DFT results

Calculations on Al3P2As (I-4m2, #119) (at p = 3 GPa) with PET-MAD-S 1.6 (machine-learned potential) yield an orientation-averaged phonon thermal conductivity at 300 K of 60.52 W/m·K, a phonon thermal conductivity κph in the plane normal to c at 300 K of 67.62 W/m·K and an average lattice thermal conductivity of the isotopically pure crystal at 300 K of 60.52 W/m·K. Calculations on Mn2CoZn (P4mm, #99) with TPSS yield a calculated E_gap of 0.0 eV. Calculations on NbPt3 (P63/mmc, #194) with MACE-MPA-0 (machine-learned potential) (remark: without LO-TO splitting) yield an ω_max(Γ) of 169 1/cm. Calculations on In3GaSe2S2 (R3m, #160) (ε_biax = +2% in the (0001) plane) with r2SCAN+D3(BJ) (remark: without LO-TO splitting) yield an ω_max(Γ) of 279 1/cm. Calculations on Nd3PbN (Pm-3m) with PBEsol+U+SOC yield a magnetic moment per atom of 1.9 μB per atom. With r²SCAN, we obtain for ZrSiC2 (R3m, #160) a lattice parameter along the a axis of 3.315 angstrom, a c-axis lattice parameter of 33.64 angstrom, a theoretical density of 4.462 g/cm3 and an average nearest-neighbor distance ⟨dNN⟩ of 1.988 angstrom. Calculations on ZrRh2Li (P4/mmm) (+1.2% shear strain between [110] and [001]) with MACE-MPA-0 (machine-learned potential) yield a lowest zone-center optical phonon frequency (negative if imaginary) of 109.0 1/cm. Calculations on Pd7In (I4/mmm, #139) with HSE yield a calculated E_gap of 0.0 eV. Calculations on Ga2BP3 (Cmc21) (+1.5% uniaxial strain along [010], other dimensions held) with r²SCAN yield a strain energy of 2.670 meV atom⁻¹ and a uniaxial stress (+ tensile, − compressive) of 3.314 GPa. Calculations on δ′-NbN (P63/mmc, #194) (at p = 5 GPa) with mBEEF yield a calculated E_gap of 0.0 eV. In the lab, NbN (δ, cubic, Fm-3m) at ambient pressure shows a band gap of 0 eV (a metal, no gap). With r²SCAN, we obtain for MgZnSe2 (P-4m2, #115) (at p = 6 GPa) an orientation-averaged phonon thermal conductivity at 300 K of 11.82 W/m·K, a phonon thermal conductivity κph in the plane normal to c at 300 K of 12.85 W/m·K, a c-axis lattice thermal conductivity at 300 K of 9.745 W/m·K and an average lattice thermal conductivity of the isotopically pure crystal at 300 K of 12.33 W/m·K. With r²SCAN, we obtain for ScInW2O8 (P-3m1, #164) an electron band mass of 1.22 m_e. Calculations on Cd2AlNO2 (Cmc21) with r²SCAN yield an average volume per atom of 14 Å³/atom. Calculations on LiO (C2/m, #12) with HISS yield a calculated E_gap of 6.1 eV. As measured, LiO (P63/mmc) has an optical gap of 3.0 eV (powder, 295 K, UV/Vis diffuse reflectance). With LDA+U, we obtain for KGdPo2 (P63/mmc, #194) a directionally averaged hole effective mass (harmonic mean) of 0.252 m_e and a largest atomic spin magnetic moment of 6.906 Bohr magnetons. With LDA, we obtain for NiPSe3 (C2/m, #12) (ε_biax = +3.6% in the (001) plane) (remark: not the ground state) a mean density of states in a window of roughly ±0.2 eV centred on EF of 0.726 states/eV per atom, an electron spin polarization in an energy window around EF of 3.98 % and a largest atomic spin magnetic moment of 0.752 Bohr magnetons. Calculations on Na2HgGeSSe3 (Cm, #8) with PET-OMat-S (machine-learned potential) yield a B0 of 22 GPa. With GGA-PBEsol, we obtain for BeMgCd2Te4 (P-42m) a static dielectric constant of 10. With r2SCAN+D3(BJ), we obtain for MgCdZn3O5 (R3m, #160) a calculated E_gap of 1.0 eV. With HSE, we obtain for CaMnF6 (R-3) (+0.5% biaxial strain in the (0001) plane) a magnetic moment per atom of 0.4 μB per atom. Calculations on Cs2SN2 (R-3m, #166) with HSE yield a calculated E_gap of 2.2 eV. With r²SCAN, we obtain for CsKLi2ZrS4 (P2, #3) an average distance from the S site to its 3 nearest neighbors of 2.489 angstrom. Calculations on Mg2Al2Te4Se (P-3m1, #164) (-1% strain applied along the [1-100] axis) with vdW-DF2 yield a strain energy of 0.529 meV atom⁻¹ and a uniaxial stress (+ tensile, − compressive) of -0.520 GPa. Calculations on BeZn2HgTe4 (P-42m) with LDA (remark: doubtful) yield an electron band mass of 0.13 m_e.